* In2PAs (R-3m), (11-20) surface, 3.9 Å film: PBE E_vac − E_F 4.6 eV
* AgAu(101) surface (P4/mmm, tetragonal), t_film = 11.7 Å: PBEsol N(E) within ~0.2 eV of E_F 0.286 states/eV per atom
* lead chlorobromide (PbBrCl), ultrathin sheet: HSE06 (remark: doubtful: it includes the strain energy of another functional's geometry) ΔE_mix vs. isostructural 2D PbBr2 and 2D PbCl2 0.657 meV/atom
* zinc-blende AlP (F-43m), (110) surface, 11.6 Å film: PET-OMat-S (machine-learned potential) surface formation energy 0.9 J m⁻²
* GaAlNP(11-20) surface (P3m1, trigonal), t_film = 10.6 Å: PBE EA 4.6 eV
* Nb2CN(100) surface (Imm2, orthorhombic), t_film = 6.0 Å: PBE E_vac − E_F 4.0 eV
* Sc3AlN4 (Cmmm, orthorhombic), S substituting for N (SN) (next to 1 Al and 5 Sc), 1 out of 16: PBEsol ΔE_sub 1.7 eV
* NbTiCN (I-4m2, tetragonal): PBEsol atomic volume 10 Å^3/atom
* titania-II (Pbcn, orthorhombic): MACE-MPA-0+D3(BJ) (machine-learned potential) atomic volume 10 Å^3/atom [expt.: TiO2 (P42/mnm): volume = 10.41 Å³/atom (diffraction)]
* wurtzite ZnO (P63mc), neutral O vacancy, 36-atom cell: PBE0@PBE calculated widest band gap in the vicinity of the Fermi level 3.227 eV, calculated energy separation between the highest filled and lowest empty states 3.227 eV [expt.: undoped ZnO (P63mc): band gap = 3.37 eV (300 K)]
* Hf4Zr2C3N3 (C2/m, monoclinic): PBE N(E) within ~0.4 eV of E_F 0.276 states/eV per atom
* Lu2Pd2In(100) surface (P4/mbm, tetragonal), t_film = 11.4 Å: r2SCAN E_vac − E_F 3.3 eV